First-principles data

compound & symmetry & case & theory & result & observed \\
\hline
Ba$_2$P$_7$I & P2$_1$/m & - & Boltzmann equation in r²SCAN+rVV10 & average lattice thermal conductivity at 300 K from the Boltzmann transport equation with r2SCAN 1.39 W/mK & - \\
Na2PdP2O7 & Imm2 & - & r²SCAN+rVV10 & V/N 12.3 Å3/atom & Na2PdP2O7 (C2/c): volume 12.96 Å³/atom (diffraction) \\
Li$_4$FeSb$_2$ & P4$_1$22 & - & r²SCANh & E$_g$ (r2SCANh) 1.01 eV; E$_g$,dir − E$_g$ (r2SCANh) 0.06 eV & - \\
RhTaO4 & I41md & - & r2SCAN & crystal density 8.58 g/cm^3; E$_{coh}$ per atom 6.31 eV/atom & - \\
CaMoN$_2$ & P6$_3$/mmc & - & r²SCAN, of the electrons alone, at long wavelengths & refraction index 3.620; n$_{max}$ − n$_{min}$ 1.153 & - \\
Bi(IO$_3$)$_2$Cl & P3 & - & r2SCAN & enthalpy of formation -0.54 eV/atom & - \\
Ti$_2$CF$_2$ & R$\bar{3}$m & - & r²SCAN+rVV10 & net magnetic moment μ 0.00 μB per atom & - \\
TiMo$_2$ & P$\bar{3}$m1 & - & r²SCAN, from the Fermi surface & average plasma frequency ω$_p$ 5.97 eV & - \\
Ba$_2$SrAsN & Cmcm & - & HSE06 & calculated bandgap energy 1.40 eV & - \\
LiMgIn$_2$ & I4/mmm & wavelength: 250, thickness: 10 & PBEsol, for the best-conducting or the mean polarisation & ħω_p of the lowest plasmon (most conductive polarisation or polarisation average) 11.12 eV & - \\
wurtzite CdSe & - & temperature: 300, grain: 50 & Boltzmann equation in PET-MAD, on a structure that the potential relaxed and DFT didn't & relative coherence contribution to the lattice thermal conductivity at 300 K (BTE, machine-learned potential) 1 %; four-phonon scattering fraction for heat-carrying phonons at 300 K (BTE, MLIP) 42 %; phonon mean-free-path at a normalised accumulated thermal conductivity of 0.5 at 300 K (Peierls–Boltzmann equation, ML interatomic potential) 140.5 nm; direction-averaged κ$_L$ for 50 nm grains at 300 K from the phonon BTE with an MLIP 2.38 W/mK & - \\
BaThF6 & Pm-3 & - & HSE06 & calculated min. direct gap 6.55 eV & - \\